Simulation summary

| compound | space group | case | functional | volume [Å³ per atom] | measured |
|---|---|---|---|---|---|
| ordered PdIn<sub>1.25</sub>Ga<sub>0.75</sub> | P-43m | - | GGA-PBEsol | 19.9 | - |
| Mg<sub>4</sub>HfSiO<sub>8</sub> | C2/m | - | PET-OMAD-S (machine-learned potential) | 10.7 | - |
| SnGe<sub>2</sub>O<sub>6</sub> | C2 | - | rigid-ion Morse (force field) | 18.1 | - |
| FeAu2Ni | P4/mmm | - | WC | 14.3 | - |
| perovskite-type YRh<sub>3</sub>B | - | +4.5% biaxial strain in the (110) plane | r²SCAN | 15.4 | unstrained YRh3B (Pm-3m): volume 14.44 Å³/atom (diffraction) |
| Ga<sub>2</sub>Al<sub>2</sub>N<sub>3</sub>As | Cm | -1.5% uniaxial strain along [001] | PET-OMAD-S (machine-learned potential) | 13.3 | - |
| Cs<sub>2</sub>Mn<sub>3</sub>TiF<sub>12</sub> | R-3m | - | PBE+U | 18.3 | - |
| AgZn<sub>2</sub>GaO<sub>4</sub> | P2/m | at 6 GPa | PBE+D3 | 11.0 | - |
| SnPb3S4 | Cmmm | at 2 GPa | r²SCAN | 25.1 | - |
| cassiterite (tin dioxide) | - | - | DFT-LDA | 12.0 | volume 11.91 Å³/atom (diffraction) |
| FePt<sub>3</sub>Ni<sub>2</sub> | P2/m | - | GGA-PBEsol | 13.0 | - |
| Sn2SSe3 | P-3m1 | -1% biaxial strain in the (0001) plane | PBE+D3(BJ) | 24.5 | - |
| ordered ScGe<sub>0.5</sub>Si<sub>0.5</sub> | Amm2 | -0.5% biaxial strain in the (001) plane | MACE-MPA-0 (machine-learned potential) | 18.5 | - |
| cesium selenide | P6<sub>3</sub>/mmc | at 0.5 GPa | rVV10 | 39.9 | - |
| TiVGeSi<sub>3</sub> | C2 | -3.6% uniaxial strain along [100] | GGA-PBE | 13.6 | - |
| ZnCu | Pmma | - | GGA-PBE | 13.0 | ZnCu (Pm-3m): volume 12.77 Å³/atom (diffraction) |
| PbSn3O4 | Cm | at 1 GPa | rev-vdW-DF2 | 17.6 | - |
| CoNiAl<sub>2</sub> | P4/mmm | at 6 GPa | PET-OMat-S (machine-learned potential) | 11.4 | - |
| 24R-SiC | R3m | - | PET-MAD-S 1.6 (machine-learned potential) | 10.4 | volume 10.37 Å³/atom (24-layer polytype, diffraction) |
| smithsonite (ZnCO3) | R-3c | - | r2SCAN+D3(BJ)-ATM | 9.3 | volume 9.39 Å³/atom (diffraction) |
| Sc<sub>3</sub>GaC | Pm-3m | - | GGA-PBE | 17.9 | - |
| ordered Mg<sub>0.5</sub>Zn<sub>0.5</sub>Se | P3m1 | - | GGA-PBEsol | 24.3 | - |
| LaLu<sub>2</sub>NbO<sub>7</sub> | Cmcm | - | MACE-MPA-0 (machine-learned potential) | 13.5 | - |
| Ga<sub>2</sub>NAs | P-4m2 | - | GGA-PBEsol | 16.4 | - |